Calculated properties

Within HSE, orthorhombic W₃Ta₄Mo₅ (Imm2, orthorhombic) is found to have a volume of 16.2 Å³ per atom. Measurements on TaCo3 (Pm-3m) find a volume of 12.36 Å³/atom (diffraction). orthorhombic TaCo₃ (Fmmm, orthorhombic) was studied in r²SCAN, where its volume equals 12.1 Å³ per atom. Within AM05, trigonal Bi₂O₂S (P3̄m1, trigonal) is found to have a volume of 18.2 Å³ per atom. rhombohedral YZr₃Al₈ (R3m, rhombohedral) was studied in MACE-MPA-0 (machine-learned potential), where its volume equals 18.3 Å³ per atom. When RuAl (Pm-3m) is measured, the volume is 13.39 Å³/atom (diffraction). B2 RuAl (Pm-3m) was studied in DFT-LDA, where its volume equals 13.0 Å³ per atom. Within optB88-vdW, tetragonal La₄ZnIn (P4/mmm, tetragonal) is found to have a volume of 31.2 Å³ per atom. Experiment gives unstrained NiMn (Pm-3m) a volume of 13.23 Å³/atom (diffraction). Within PET-OMat-S (machine-learned potential), B2 NiMn (Pm3̄m, cubic) (-0.8% uniaxial strain parallel to [110]) is found to have a volume of 12.3 Å³ per atom. InAlSe2 (C2/m) was studied in r²SCAN, where its volume equals 29.3 Å³ per atom. tetragonal KLiAgVTe₄ (I4̄, tetragonal) was studied in PET-MAD-S 1.6+D3(BJ) (machine-learned potential), where its volume equals 31.4 Å³ per atom. Within PET-OMat-S (machine-learned potential), orthorhombic ScMgLa₂ (Pmm2, orthorhombic) is found to have a volume of 29.9 Å³ per atom. Experimentally, Sc3BSn (Pm-3m) has a volume of 19.10 Å³/atom (diffraction). cubic Sc₃BSn (Pm3̄m, cubic) was studied in GGA-PBEsol, where its volume equals 19.5 Å³ per atom. orthorhombic Y₃GaO₆ (Cmc2₁, orthorhombic) (at a pressure of 8 GPa) was studied in r²SCAN+D3(BJ)+SOC, where its volume equals 12.5 Å³ per atom. Within HSE06+D3(BJ), trigonal ZrTiSnS₆ (P3m1, trigonal) (+1% uniaxial strain parallel to [112̄0]) is found to have a volume of 20.5 Å³ per atom. Measurements on unstrained NiSi2 (Fm-3m) find a volume of 13.17 Å³/atom (diffraction). cubic NiSi₂ (Fm3̄m, cubic) ((110)-plane biaxial strain: -0.75%) was studied in HISS, where its volume equals 12.7 Å³ per atom. Within SevenNet-l3i5 (machine-learned potential), tetragonal YNiHgGe₂ (I4̄m2, tetragonal) is found to have a volume of 19.3 Å³ per atom. BaNi2Si2N (I4/mmm) was studied in vdW-DF3-opt2, where its volume equals 15.6 Å³ per atom. BaAgGa3 (I4mm) was studied in MACE-MPA-0 (machine-learned potential), where its volume equals 23.6 Å³ per atom. Within SevenNet-0 (machine-learned potential), tetragonal LaMn₂GeSi (I4mm, tetragonal) is found to have a volume of 17.7 Å³ per atom. Within PET-MAD-S 1.6 (machine-learned potential), Cd2Mg2SeS3 (C2) is found to have a volume of 24.8 Å³ per atom. orthorhombic GaAlIn₂SbAs₃ (Pmm2, orthorhombic) was studied in r²SCANh, where its volume equals 26.8 Å³ per atom. Within GGA-PBEsol, orthorhombic Li₅NBr₂ (Immm, orthorhombic) is found to have a volume of 16.8 Å³ per atom. Within HISS, tetragonal Ga₄BSb₅ (I4̄, tetragonal) is found to have a volume of 25.8 Å³ per atom. cubic Mg₄AgPt₃Sb₄ (P4̄3m, cubic) was studied in r²SCAN-L, where its volume equals 21.5 Å³ per atom. tetragonal Ti₂RhPt (P4/mmm, tetragonal) was studied in HSE, where its volume equals 14.9 Å³ per atom.